Simulation summary

## Mo2SSe2Te in No. 6, under uniaxial strain of -3% in the [010] direction, other dimensions fixed
HSE06@PBE results
computed Eg: 1.12 eV

## Zr3Si4C3Ge4 in No. 160
SevenNet-0 (machine-learned potential) results
remark: doubtful: it includes the strain energy of another functional's geometry
formation enthalpy: 0.13 eV atom⁻¹

## SnSi3O8 in C2, +1.5% biaxial strain in the (001) plane
GGA-PBEsol results
maximum distance from O to its first-shell neighbors: 1.635 Å
out-of-plane strain ε⊥ for the (001) orientation: -0.034 %

## SnGe3Si12 in R3m
LDA results
formation enthalpy: 0.05 eV atom⁻¹

## Li2Mn3BiO8 in R-3m
PBE+U results
magnetic moment per atom: 0.00 μB/atom

## Ge2SSe, sheet
HSE06@PBE results
EA: 3.06 eV

## GaAl5N3P3 in No. 8, biaxially strained by +0.5% in the (001) plane
GGA-PBEsol results
a-axis length: 12.61 Å
b: 3.496 Å
unit-cell parameter c: 8.469 Å
calculated density: 3.155 g cm⁻³
average nearest-neighbor distance ⟨dNN⟩: 2.058 Å
min. P–1NN distance: 2.239 Å

## Ca2HfZrS6 in No. 146
GW (G0W0 from PBE) results
computed lowest direct bandgap: 2.662 eV

## PbTi2ZrO6 in P4/mmm
MACE-MPA-0 (machine-learned potential) results
remark: without LO-TO splitting
ω_max(Γ): 666 cm⁻¹

## InGaAsSb in No. 160
PW91 results
computed Eg: 0.00 eV

## HfRuSe4 in No. 123, using the HfSnSe4 cell parameters
GGA-PBEsol results
computed Eg: 0.00 eV

## LaB6 in Pm-3m
MACE-MPA-0 (machine-learned potential) results
atomic volume: 10.4 Å^3/atom
measured: volume = 10.26 Å³/atom (diffraction)